Ca5Se4Te [#71] | HSE | calculated band gap: 2.61 eV
Al5P4Sb [#82] | B1WC | calculated smallest direct gap: 2.417 eV
La2O6PbSr [#148] | SevenNet-l3i5 (machine-learned potential) | shear modulus (Hill average): 37.61 GPa | Young's modulus (Hill average): 96.01 GPa | elastic constant C11: 163.5 GPa | elastic constant C12: 71.98 GPa | elastic constant C13: 26.41 GPa | elastic constant C33: 102.0 GPa
Cr2Ru5Ir [I4/mmm] | DFT-LDA (remark: not the ground state; doubtful: it includes the strain energy of another functional's geometry) | energy of mixing from CrIr3 and CrRu3 in the Pm-3m structure: -22.12 meV/atom
CdO2Zn [#194] | HSE | calculated smallest direct gap: 1.851 eV
Cs2NaInCl6 [Fm-3m], on the lattice of Cs2AgInCl6 | HSE | calculated smallest direct gap: 4.547 eV; vs expt.: unstrained Cs2NaInCl6 (Fm-3m): optical gap 4.9 eV (powder, UV-vis absorption)
GaAlAsSb [Pmm2], -1% biaxial strain in the (001) plane | HSE | calculated band gap: 0.82 eV
IrSi2 [I4/mcm] | OFR2 | energy of formation: -0.34 eV/atom
Ag6AsPS8 [Pm], -1.6% uniaxial strain along [100] | r²SCAN (remark: without LO-TO splitting) | top optical phonon: 515 cm-1
NaLaSn2O6 [R3] | DD-r2SCANH | calculated band gap: 4.97 eV
As2BaCaMg2P2Sr2 [#8] | DFT-LDA | mean electron mass: 0.34 m_e
PtTa [#51] | GGA-PBEsol (remark: doubtful: the average over energy may be far from the value at the Fermi level itself, and can even change the other way) | density of states within about 0.2 eV of the Fermi level: 0.799 states/eV per atom